PbSiC2 [R3m] was studied in DFT (PBEsol), where its V/N equals 14.0 A^3/atom.

Within PET-OMat-S (machine-learned potential), IrRhCo2 [Cm] (uniaxial strain ∥ [010]: -1%) is found to have a V/N of 12.5 A^3/atom.

sulphur (S) [P3_221] (+0.75% biaxial strain parallel to (0001)) was studied in PBEsol+D3, where its V/N equals 21.9 A^3/atom. When unstrained S (Fddd) is measured, the volume is 25.78 Å³/atom (diffraction).

Within PET-MAD-S 1.6 (machine-learned potential), Cd3HgZn2Se6 [P3m1] is found to have a V/N of 26.9 A^3/atom.

Within MACE-MPA-0 (machine-learned potential), AuAg2Sn [P-6m2] is found to have a V/N of 20.2 A^3/atom.

InB2N2As [P3m1] was studied in rev-vdW-DF2, where its V/N equals 10.9 A^3/atom.

Within PET-MAD-S 1.6 (machine-learned potential), W2Co2CuAl3 [Pmmm] (at 12 GPa) is found to have a V/N of 12.5 A^3/atom.

Within DFT (PBEsol), PtWSi [P-62m] (3 GPa) is found to have a V/N of 14.4 A^3/atom.